- As1 In2 La5 (I4/mcm), substitutional germanium on the arsenic site (GeAs), 1 in 4: optPBE-vdW (remark: doubtful: it includes the strain energy of another functional's geometry) substitution energy 0.89 eV
- Ba3 In1 O9 Ti2 (P-3m1), neutral boron interstitial defect (B_i), 30-atom cell, from the pure elements: SevenNet-0 (machine-learned potential) formation energy -4.03 eV
- ordered Ba0.5Sr0.5CaZnN2 (Amm2): r²SCAN+SOC energy of mixing from SrCaZnN2 and BaCaZnN2 in the I4mm structure 13.31 meV/atom
- Hf4GeC2Bi (P-6m2), neutral C vacancy, 32-atom cell, from the pure elements: DFT-r2SCAN formation energy 3.42 eV
- Mg6 O7 Zn1 (I4/mmm): DFT-r2SCAN formation energy -2.83 eV/atom
- Cl1 F2 Na1 Sn1(010) (P2_1/m), 9.9 Å film: HISS (remark: doubtful: it includes the strain energy of another functional's geometry) surface energy 0.17 J/m2
- Pt3SnSeS7 (P1): DFT-PBEsol computed widest gap near the Fermi level 0.658 eV, computed gap between filled and empty levels 0.658 eV
- CdSbO2Cl (P21/m), (110) surface, 13.2 Å film: DFT-r2SCAN ionization energy 6.49 eV
- Cu1 Mg3 O4 (Pm-3m): r²SCAN+D3(BJ) density of states within about 0.4 eV of the Fermi level 0.167 states/eV per atom
- MgS (Pmmn), Au substituting for Mg (site 2 of 2), 1 in 24: DFT-r2SCAN net spin moment of the cell 1 μB, largest spin moment on one atom 0.288 μB
- ordered W0.5Mo0.5SeTe (C2/m), atomically thin sheet, 2 layers: HSE06+D3 computed smallest direct gap 1.775 eV
- B2 C1 Rh2 Th1 (I4/mmm), substitutional nitrogen on the boron site (NB), 1 in 10: DFT-r2SCAN substitution energy 2.61 eV
- Ca1 In2 Pd4(100) (P4_2/mnm), 3.9 Å film: DFT-HSE06 (remark: doubtful) density of states within about 0.2 eV of the Fermi level 0.341 states/eV per atom
- B4 Fe7 Ni1 (Amm2), neutral boron-site vacancy (VB), 36-atom cell: DFT-r2SCAN density of states within about 0.4 eV of the Fermi level 0.494 states/eV per atom, spin polarisation near the Fermi level -41.99 %, net spin moment of the cell 51.26 μB, largest spin moment on one atom 2.831 μB
- ordered W0.5Mo0.5S1.5Se0.5, atomically thin sheet: DFT-HSE06 (remark: doubtful) electron affinity 3.65 eV
- Au1 Ge1 Y1 (Cmcm): DFT-PBEsol volume 20.7 Å³/atom; vs measured: Au1 Ge1 Y1 (P63mc): volume = 20.52 Å³/atom (diffraction)
- MnBi2Te4 (P-1): PBEsol+DMFT (remark: not the ground state) largest lasting moment of a d shell in the paramagnet 4.786 μB, largest instantaneous moment of a d shell 4.809 μB
- B3 C1 Ni8 (P422): DFT-r2SCAN density 8.368 g/cm³, mean distance to the nearest neighbour 2.093 Å, lattice constant a 4.888 Å, lattice constant c 4.270 Å, mean distance from B to its 10 nearest neighbours 2.113 Å, mean distance from C to its 10 nearest neighbours 2.097 Å
- L12 Fe3Ge, substitutional lead on the germanium site (PbGe), 1 in 8: DFT-r2SCAN density of states within about 0.4 eV of the Fermi level 0.464 states/eV per atom, spin polarisation near the Fermi level -11.69 %, net spin moment of the cell 63.1 μB, largest spin moment on one atom 2.772 μB
- Au1 Co1 Sn4(101) (P4/mmm), 14.8 Å film: BEEF-vdW work function 4.37 eV
- Ca4 N1 Sb2(100) (I4/mmm), 9.5 Å film: DFT-HSE06 work function 4.24 eV
- Ni5Al, (010) film, about 11 Å thick ({110} on the underlying cubic axes), with Cu for the outermost Ni: DFT-PBEsol mean distance to the nearest neighbour 2.438 Å, height between the outermost atoms 9.864 Å, distance from a replaced site to the nearest atom of the rest of the film 2.460 Å
- TaCu2Zn3 (P4/mmm): DFT-PBEsol volume 13.3 Å³/atom
- NbW4Mo (P3m1), (11-20) surface, 4.5 Å film: r²SCAN+SOC work function 4.58 eV